Computed values

Formula	Symmetry	System	Functional	Volume [Å3/atom]	measured
δ-zirconium dihydride	-	-	PBE	9.3	ZrH2 (I4/mmm): volume = 9.09 Å³/atom (diffraction)
rhombohedral VFeO3	R3	-	revPBE	10.3	-
rhombohedral ScBi2TiO6	R3	(0001)-plane biaxial strain: -4.5%	PET-MAD-S 1.6 (machine-learned potential)	12.4	-
trigonal SnPtS4	P3m1	(0001)-plane biaxial strain: +0.8%	PBE+D3(BJ)	20.7	-
rhombohedral ordered GeTe0.5Se0.5	R3m	(0001)-plane biaxial strain: -1%	PBE	25.6	-
rhombohedral CdZn6Se3Te4	R3m	(0001)-plane biaxial strain: +2%	Stillinger-Weber (force field)	27.1	-
marcasite-type ruthenium diantimonide	-	-	LDA	21.1	volume = 21.05 Å³/atom (diffraction)
ZrSi3O8	R3m	at 2 GPa	rigid-ion Morse (force field)	20.1	-